First-principles data

MACE-MPA-0 (machine-learned potential) run on Ag2S [Cmce] finished: volume = 19.4 Å³ per atom; vs expt.: Ag2S (P21/c): volume = 18.90 Å³/atom (diffraction)
GGA-PBE run on Tl2Ba2CuO6 (Tl-2201) [I4/mmm], [110] axis strained uniaxially by +4.5% finished: volume = 16.9 Å³ per atom; vs expt.: unstrained Tl2Ba2CuO6 (Cmce): volume = 15.87 Å³/atom (diffraction)